orthorhombic NbAsS (space group Immm), -3% uniaxial strain along [001] / r²SCAN (remark: without LO-TO splitting) / highest optical phonon frequency at Γ: 309 cm⁻¹
hexagonal Ti3GaN2 (space group P63/mmc) / PBEsol / minimum optical phonon frequency ω_min at the Γ point (imaginary modes negative): 83.25 cm⁻¹ / phonon contribution to the basal-plane electrical resistivity at 300 K: 61.53 μΩ cm / phonon contribution to the c-axis resistivity at 300 K: 67.62 μΩ cm / λ: 0.520 / electronic mean free path ℓ at 300 K: 3.237 nm
tetragonal ScRh2CuB (space group P4/mmm) / r²SCAN / calculated density: 8.049 g/cm^3 / nearest-neighbor distance averaged over all atoms: 2.187 Å / unit cell dimension a: 4.111 Å / length of lattice vector c: 3.968 Å / mean distance between the copper site and the 2 closest atoms: 1.984 Å
trigonal SrLaAu2P2 (space group P-3m1) / HSE06 / minimum optical phonon frequency ω_min at the Γ point (imaginary modes negative): 66.19 cm⁻¹
hexagonal YAg2Al3 (space group P6/mmm) / HSE06 / formation energy from the elements: -0.4 eV atom⁻¹
orthorhombic LiHSe (space group Ama2) / RPA@r2SCAN / formation energy from the elements: -0.7 eV atom⁻¹
NbCoPtSi2 (space group I-4m2) / HSE06 / volume per atom: 14 Å³/atom
tetragonal AgGaSiSe4 (space group I-4) / r²SCAN / volume per atom: 25 Å³/atom
orthorhombic LiSb3O4Br2 (space group Amm2), on the lattice of LiSb3O4Cl2 / HSE06 / calculated band gap: 2.3 eV
CuPtAl2 (space group Cmmm), on the lattice of IrPtAl2 / r²SCAN / calculated band gap: 0.0 eV
YScGe2O7 (space group C2) / r²SCAN / unit cell dimension a: 6.824 Å / unit cell dimension b: 8.824 Å / length of lattice vector c: 4.885 Å / calculated density: 4.507 g/cm^3 / nearest-neighbor distance averaged over all atoms: 1.822 Å / lattice parameter β (conventional cell): 101.5 deg
hexagonal PbTe (space group P63/mmc), +0.8% uniaxial strain along [11-20] / r²SCAN / calculated direct band gap: 0.462 eV; vs lab value: unstrained PbTe (rocksalt, Fm-3m): smallest direct gap 0.32 eV (300 K)
orthorhombic WPt2Cu (space group Cmmm) / PBEsol / volume per atom: 14 Å³/atom
Au3Sn (space group Pmmn) / PBEsol / density of states within about 0.2 eV of the Fermi energy: 0.254 states/eV per atom / Hill shear modulus: 18.11 GPa / Hill-averaged Young's modulus: 51.83 GPa / Poisson's ratio (Hill): 0.431 / polycrystalline longitudinal sound velocity: 3.060 km s⁻¹ / polycrystalline transverse sound velocity: 1.067 km s⁻¹
rhombohedral ordered K3AuSe0.5S1.5 (space group R3) / r²SCAN / mean electronic dielectric constant ε_∞: 3.379 / direction-averaged n(0): 1.838 / n_e − n_o: 0.329
monoclinic SrMgZn2Si2 (space group C2/m) / HSE06 / calculated band gap: 0.0 eV
monoclinic ordered Na0.5Cs0.5LaTe2 (space group P2/m) / vdW-DF3-opt2 / hole effective mass m_h* harmonically averaged over directions: 0.482 m₀ / Hill shear modulus: 14.01 GPa / Hill-averaged Young's modulus: 35.93 GPa / Poisson's ratio (Hill): 0.282 / polycrystalline longitudinal sound velocity: 3.038 km s⁻¹
Li2CdSiSe2Te2 (space group Fmm2) / PBEsol / formation energy from the elements: -0.6 eV atom⁻¹
rhombohedral ordered Cd0.25Zn0.75S0.75Se0.25 (space group R3m) / PBEsol / formation energy from the elements: -0.7 eV atom⁻¹
cubic CdO (space group Fm-3m), +1.6% biaxial strain in the (001) plane, other dimensions held / HSE06 (remark: doubtful) / calculated direct band gap: 2.038 eV; vs lab value: CdO (Fm-3m): smallest direct gap 2.22 eV (polycrystal, optical, degenerate n-type, annealed at 800 C, Burstein shifted, photocurrent spectroscopy)
vacancy-ordered double perovskite Cs2PtI6 / HSE12 / calculated direct band gap: 1.804 eV; vs lab value: band gap 1.3 eV (powder, experimental gap)
tetragonal MnFe (space group P4/mmm) / PBEsol+DMFT / largest long-lived d-shell local moment in the paramagnetic state: 0.661 Bohr magnetons / largest instantaneous d-shell moment m_inst: 2.137 Bohr magnetons / mass enhancement m*/m: 1.819
Au3Cu2 (space group C2/m) / PET-OMAD-S (machine-learned potential) / volume per atom: 15 Å³/atom
ZnHfSb (space group P4/nmm) / PET-OMAD-S (machine-learned potential) / volume per atom: 21 Å³/atom
trigonal ordered TiMoS2.5Te1.5 (space group P3m1) / r2SCAN+D3(BJ) (remark: without LO-TO splitting) / highest optical phonon frequency at Γ: 434 cm⁻¹
cubic Ba2TiSnO6 (space group Fm-3m) / LDA / formation energy from the elements: -3.1 eV atom⁻¹
monoclinic Hg3PI3 (space group Pm) / PBEsol / polycrystalline transverse sound velocity: 0.955 km s⁻¹ / Debye temperature from elastic constants: 97.54 K
hexagonal CaGaAsO (space group P63mc) / SevenNet-0 (machine-learned potential) / minimum optical phonon frequency ω_min at the Γ point (imaginary modes negative): 46.79 cm⁻¹
hexagonal Ca3SrTa2O9 (space group P63/m) / PBEsol / mean electronic dielectric constant ε_∞: 3.658 / direction-averaged n(0): 1.913 / n_e − n_o: -0.137
orthorhombic CuSbTe (space group Pmn21) / PET-OMat-S (machine-learned potential) / minimum optical phonon frequency ω_min at the Γ point (imaginary modes negative): 56.97 cm⁻¹
orthorhombic ordered Sr0.5Ca0.5Ir2Ge2 (space group Cmmm) / r²SCAN / maximum first-shell bond length around germanium: 2.730 Å
Mg3Zn3S2Te2Se2 (space group Cm) / r²SCAN / highest zone-center phonon frequency of the computed cell: 364.4 cm⁻¹ / enthalpy of mixing ΔH_mix from the Cm end members Mg3Zn3S2Te4 and Mg3Zn3S2Se4: 27.63 meV/atom